DFT results

B4 zinc monoxide
functional: PET-MAD-S 1.6 (machine-learned potential)
B0: 149 GPa
experiment: bulk modulus = 144 GPa (wurtzite (B4), ultrasonic pulse technique)

Lu4AsPSe3 [P-6m2]
functional: PET-MAD-S 1.6 (machine-learned potential)
B0: 68 GPa

Sc5GaN6 [P2/m]
functional: SevenNet-l3i5+D3(BJ) (machine-learned potential)
B0: 210 GPa

AuCu3-type ThSn3 [Pm-3m]
functional: SevenNet-0 (machine-learned potential)
B0: 60 GPa

WMoGeSi3 [Pm]
functional: PET-MAD-S 1.6 (machine-learned potential)
B0: 188 GPa

CaZnO2 [R3m]
functional: MACE-MPA-0 (machine-learned potential)
B0: 88 GPa

ZrSn3S7Te [R3m]
functional: SevenNet-0 (machine-learned potential)
B0: 29 GPa

B2 ZnTi [Pm-3m]
functional: PET-MAD-S 1.6 (machine-learned potential)
B0: 114 GPa

Eu4Ag3InAs4 [P-6m2]
functional: MACE-MPA-0 (machine-learned potential)
B0: 50 GPa

CsLiO [Cmcm]
functional: PBE+U+D3
B0: 21 GPa

wurtzite cadmium(II) selenide [P63mc]
functional: DFT (PBE)
B0: 45 GPa
experiment: bulk modulus = 55 GPa

TaNbP2 [Imm2]
functional: PET-OMat-S (machine-learned potential)
B0: 197 GPa

Al4PN3 [P-43m]
functional: DFT (LDA)
B0: 157 GPa

Ga4Al2NAs5 [P3m1]
functional: MACE-MPA-0 (machine-learned potential)
B0: 74 GPa

Cd2AsBr [R3m]
functional: PET-OMat-S+D3(BJ) (machine-learned potential)
remark: doubtful: the cell is unstable against strain in DFT
B0: 28 GPa

CsSnClI2 [Pmmm]
functional: DFT (PBE)
B0: 15 GPa

AgHgBiS3 [Cc]
functional: PET-OMAD-S (machine-learned potential)
B0: 40 GPa

Ge3Si3N8 [R3]
functional: MACE-MPA-0 (machine-learned potential)
B0: 215 GPa

CdHgS2 [Pmn21], on the lattice of CdHgSe2
functional: Stillinger-Weber (force field)
B0: 46 GPa

CdZnS2 [P3m1]
functional: Stillinger-Weber (force field)
B0: 79 GPa

aluminum orthoniobate (AlNbO4) [P21]
functional: MACE-MPA-0 (machine-learned potential)
B0: 193 GPa

KBr [Pm-3m]
functional: DFT (PBEsol)
B0: 19 GPa
experiment: bulk modulus = 17 GPa (CsCl structure, high-pressure phase, equation-of-state fit extrapolated to zero pressure, high-pressure X-ray diffraction)

Zr2TiSiO8 [Cmm2]
functional: rigid-ion Morse (force field)
B0: 256 GPa

β-GaS [P63/mmc]
functional: PBE+D3(BJ)
B0: 34 GPa
experiment: bulk modulus = 37 GPa